Computed values

crystal	space group	system	functional	remark	result	measured
eta-AuSn4	Ccce	-0.8% biaxial strain in the (010) plane	DFT (PBE)	-	a-axis length 6.617 Å; lattice parameter b 12.05 Å; c-axis lattice parameter 6.500 Å; crystallographic density Dx 8.606 g cm⁻³; average nearest-neighbor distance 2.898 Å; d_min(Sn–first shell) 2.898 Å	AuSn4 (Ccce): a = 6.516 Å (298 K, Bond X-ray diffractometry, on the paper's own axes); unstrained AuSn4 (Aea2): density 8.931 g/cm³ (297.8 K, specific gravity of alloy at this composition)
HfCoNi₂Si₄	Pm, no. 6	-	PET-OMAD-S (machine-learned potential)	-	volume per atom 12.9 A^3/atom	-
rutile nickel fluoride	P4₂/mnm, no. 136	under biaxial strain of -0.8% in the (001) plane	PBE+U	-	magnetization M 0.00 μB per atom	-
PbB₂SiO₆	R3̄, no. 148	lattice parameters set to PbB₂GeO₆ values	DFT (PBEsol)	doubtful	hole effective mass mh* harmonically averaged over directions 1.686 m0	-
AgAuCuSn	P3m1, no. 156	-	PET-OMAD-S (machine-learned potential)	-	ΔHf 0.06 eV atom⁻¹	-
HgCdSTe	P3m1, no. 156	-	DFT (PBEsol)	without LO-TO splitting	highest Γ-point phonon frequency 258 cm^-1	-
hexagonal close-packed palladium	-	[11̄00], [0001] shear strain component = +4.5%	MEAM (force field)	-	E_strain 3.721 meV per atom; shear stress τ 1.784 GPa	-
double perovskite strontium magnesium tungstate	I4/m, no. 87	-	DFT (PBE)	doubtful	energy per atom referenced to the P4/mbm structure -186.5 meV per atom	-
TiCo₂Al	P4/mmm, no. 123	-	DFT (r2SCAN)	-	elastic constant C12 87.58 GPa; elastic constant C13 114.8 GPa; elastic constant C33 284.1 GPa; elastic constant C44 125.4 GPa; highest spin moment of any atom 0.907 μB; Hill-averaged Poisson ratio 0.238	TiCo2Al (Fm-3m): ordered moment 0.35 μB (for Co)
ordered MnSe₀.₂₅Te₀.₇₅	P4mm, no. 99	-	PBE+D3(BJ)	not the ground state	magnetization M 0.75 μB per atom	-
FeNiB	Fmmm	-3% biaxial strain in the (010) plane, other dimensions held	DFT (PBE)	-	average nearest-neighbor distance 2.093 Å; d_min(Ni–first shell) 2.120 Å; distance from nickel to the furthest atom in its first coordination sphere 2.637 Å	-
ordered PtGe₀.₅Si₀.₅	Pmc2₁, no. 26	-1.5% axial strain in the [010] direction	PET-OMat-S (machine-learned potential)	-	E_strain 1.675 meV per atom; applied uniaxial stress (σ > 0 for tension) -2.194 GPa	-
ZrPtS₄	P2/m, no. 10	-	PET-OMat-S (machine-learned potential)	doubtful: it includes the strain energy of another functional's geometry	ΔHf -0.86 eV atom⁻¹	-
HfMoS₄	Pm, no. 6	under biaxial strain of +2% in the (001) plane, other dimensions fixed	PBE+D3(BJ)	-	average nearest-neighbor distance 2.459 Å; d_min(Hf–first shell) 2.524 Å; distance from hafnium to the furthest atom in its first coordination sphere 2.593 Å	-
Au₃Cu₃Sn₂	P6̄m2, no. 187	under biaxial strain of +2% in the (0001) plane, other dimensions fixed	revPBE+SOC	-	N(E) within ~0.2 eV of EF 0.288 states/eV per atom	-
CuZn₃O₄	P3m1, no. 156	-	MACE-MPA-0 (machine-learned potential)	-	polycrystalline shear modulus in the Voigt-Reuss-Hill approximation 31.05 GPa; isotropic Young's modulus in the Voigt–Reuss–Hill (VRH) scheme 86.19 GPa; elastic constant C11 178.2 GPa; elastic constant C12 116.6 GPa; elastic constant C13 95.65 GPa; elastic constant C33 183.5 GPa	-
vacancy-ordered double perovskite cesium platinum iodide	-	-	MACE-MPA-0+D3(BJ) (machine-learned potential)	-	volume per atom 41.7 A^3/atom	volume 38.59 Å³/atom (diffraction)
Sc₂PBr	P4/mmm, no. 123	-	PET-MAD-S 1.6 (machine-learned potential)	-	volume per atom 18.7 A^3/atom	-
AuNi₃Sn₄	Pmma, no. 51	-	vdW-DF-cx	-	volume per atom 18.5 A^3/atom	-
thallium lead iodide	Pm3̄m, no. 221	-	DFT (PBE)	-	a-axis length 6.337 Å; crystallographic density Dx 5.170 g cm⁻³; average nearest-neighbor distance 3.431 Å; d_min(I–first shell) 3.169 Å; distance from iodine to the furthest atom in its first coordination sphere 3.169 Å	TlPbI3 (Cmcm): density 6.44 g/cm³ (X-ray density from unit cell)
ScAl₄BN₆	P3m1, no. 156	-	DFT (PBE)	-	hole effective mass mh* harmonically averaged over directions 0.923 m0	-
ordered Cd₀.₅Hg₀.₅Se	C2, no. 5	-	DFT (PBE)	-	crystallographic density Dx 7.248 g cm⁻³; average nearest-neighbor distance 2.599 Å; a-axis length 21.09 Å; lattice parameter b 4.341 Å; c-axis lattice parameter 7.528 Å; angle between the a and c axes of the conventional cell 110.1 degrees	-
Sr4Ni2O7	Cmce	-	PBE+U	-	ΔHf -2.33 eV atom⁻¹	-
Hf₂Zr₃TaN₆	P3m1, no. 156	-	SCAN	-	N(E) within ~0.4 eV of EF 0.272 states/eV per atom	-
HfSnSe4	P-4m2	-	DFT (PBEsol)	-	ΔHf -0.63 eV atom⁻¹	-
Ti2PdPtSi4	Pm	-	DFT (PBE)	doubtful	N(E) within ~0.2 eV of EF 0.299 states/eV per atom	-
TiTa₂Nb₃N₆	P3m1, no. 156	under biaxial strain of +1.6% in the (0001) plane, other dimensions fixed	DFT (PBEsol)	-	N(E) within ~0.4 eV of EF 0.317 states/eV per atom; E_strain 12.95 meV per atom; mean in-plane stress σ∥ (positive = tensile) 12.13 GPa	-
Zn₂SnSiO₆	P2₁/c, no. 14	-	rigid-ion Morse (force field)	-	B0 197 GPa	-
In₂B₂N₃P	Pmm2, no. 25	lattice parameters set to Ga₂B₂N₃P values	rSCAN	-	computed Eg 0.00 eV	-
hexagonal molybdenum phosphide	-	-	AM05	-	N(E) within ~0.2 eV of EF 0.376 states/eV per atom; average vF 6.427 10⁵ m/s	-
TaNbO₅	Pmm2, no. 25	-	DFT (LDA)	-	computed minimum direct band gap 2.558 eV	-
Sr4MoVO8	Cmmm	-	PBE+U	-	ΔHf -2.89 eV atom⁻¹	-